Within r²SCAN+rVV10, Tl2PbTe2 (R-3m) is found to have an elastic shear modulus of 13 GPa and a modulus of elasticity of 33 GPa.

Na3Tc2PdAs3 (P21/m) was studied in r2SCAN meta-GGA, where its ΔHf equals -0.44 eV per atom.

CrOF (I4/m) was studied in HSE06 hybrid DFT, where its computed smallest direct gap equals 3.76 eV.

Within r2SCAN meta-GGA, CeScGe (I4/mmm) is found to have a cell volume per atom of 25.2 A^3/atom.

Within r2SCAN meta-GGA, NaHg (P63/mmc) is found to have a magnetic moment of 0.00 μ_B/atom.

Within DFT (PBE), CrRh6SnC (F-43m) is found to have a computed VBM–CBM gap of 0.00 eV.

Mg2ThBr6 (P3m1) was studied in HSE06 hybrid DFT, where its computed VBM–CBM gap equals 0.67 eV.

Within HSE06 hybrid DFT, CaMgCdP2 (P3m1) is found to have a computed VBM–CBM gap of 2.01 eV.

Within rev-vdW-DF2, TaI2Br3 (Pmmn) is found to have a D_calc of 4.64 g/cc and a formation energy ΔEcp relative to the most competing phases of 64 meV/atom.

Within r²SCANh, marcasite lithium superoxide (Pnnm) is found to have a cell volume per atom of 9.0 A^3/atom. Experiment gives it a volume of 9.61 Å³/atom (diffraction).

Within r²SCAN+rVV10, Na2CdSe2 (P3m1) is found to have a D_calc of 4.28 g/cc, a formation energy ΔEcp relative to the most competing phases of 32 meV/atom and an energy of cohesion of 2.84 eV per atom.

Rb2MnCrO4 (Pc) was studied in r2SCAN meta-GGA, where its D_calc equals 4.09 g/cc, its formation energy ΔEcp relative to the most competing phases equals 44 meV/atom and its energy of cohesion equals 4.43 eV per atom.

Within r2SCAN meta-GGA, Eu2Ga3Ge (P-6m2) is found to have a ΔHf of -0.67 eV per atom.

CsSrRh4As4 (P4/mmm) was studied in r2SCAN meta-GGA, where its ΔHf equals -0.80 eV per atom.

Within r2SCAN meta-GGA, LiAl3O2N2 (P-3m1) is found to have a D_calc of 3.20 g/cc, a formation energy ΔEcp relative to the most competing phases of 149 meV/atom and an energy of cohesion of 5.60 eV per atom.

CuZnBeSe3 (C2221) was studied in DFT (PBE), where its cell volume per atom equals 20.4 A^3/atom.

Within DFT (PBE), MnFeCo (Pnma) is found to have a D_calc of 8.08 g/cc, a formation energy ΔEcp relative to the most competing phases of 111 meV/atom, an energy of cohesion of 4.55 eV per atom and a N(EF) of 0.97 per eV per atom.

MgVO3 (P-1) was studied in r²SCAN+U, where its cell volume per atom equals 10.0 A^3/atom. Measurements on MgVO3 (Cmmm) find a volume of 13.88 Å³/atom (diffraction).

Cs2PdI4 (P4/mmm) was studied in r²SCAN+rVV10, where its ΔHf equals -1.11 eV per atom.

thallium chloride (TlCl) (Cmcm) was studied in r²SCAN+rVV10, where its ΔHf equals -1.20 eV per atom. In the lab, TlCl (Pm-3m) shows a formation enthalpy of -204.1 kJ/mol, or -1.058 eV/atom (298 K).

Within HSE06 hybrid DFT, CaYO2(NO2) (Cmm2) is found to have a ΔHf of -2.19 eV per atom.

Ca2BeIrO6 (Pc) was studied in r2SCAN meta-GGA, where its ΔHf equals -2.19 eV per atom.

Within r2SCAN meta-GGA, bismuth tantalate (BiTaO4) (Cmc21) is found to have a computed VBM–CBM gap of 3.23 eV. Measurements on BiTaO4 (phase not stated) find a band gap of 2.6 eV.

CeYNi4 (F-43m) was studied in r2SCAN meta-GGA, where its D_calc equals 8.48 g/cc, its energy of cohesion equals 4.78 eV per atom and its N(EF) equals 1.01 per eV per atom.